Computed values

| formula | space group | theory | average volume per atom [A^3/atom] | measured |
|---|---|---|---|---|
| MnP-type nickel monosilicide | - | SevenNet-l3i5 (machine-learned potential) | 12.2 | volume = 12.09 Å³/atom (diffraction) |
| monoclinic Sc₂AlGa₃N₆ | C2/m | DFT-LDA | 9.6 | - |
| rhombohedral ordered In₀.₅Al₁.₅O₃ | R3 | MACE-MPA-0 (machine-learned potential) | 9.7 | - |
| triclinic RbHInBP₂O₉ | P-1 | SevenNet-l3i5 (machine-learned potential) | 13.0 | - |
| orthorhombic CoTe₂ (cobalt ditelluride) | Pnnm | PET-MAD-S 1.6 (machine-learned potential) | 21.8 | volume = 21.60 Å³/atom (diffraction) |
| orthorhombic Y₂Sc₃AlN₆ | Pmmm | PET-OMat-S (machine-learned potential) | 12.3 | - |
| cubic AlSb (aluminium antimonide) | F-43m | r²SCAN | 29.6 | volume = 28.86 Å³/atom (diffraction) |
| monoclinic BaSr₃Si₄N₈ | Cm | PET-MAD-S 1.6 (machine-learned potential) | 14.1 | - |
| cubic Li₂TaNbO₆ | Fm-3m | SevenNet-l3i5 (machine-learned potential) | 12.5 | - |
| trigonal Au₂Cu | P-3m1 | DFT-LDA | 15.0 | - |
| YNi2Ge2 | I4/mmm | MACE-MPA-0 (machine-learned potential) | 16.2 | - |
| beta-elemental tin | - | CHGNet 0.3.0 (machine-learned potential) | 30.1 | volume = 27.05 Å³/atom (diffraction) |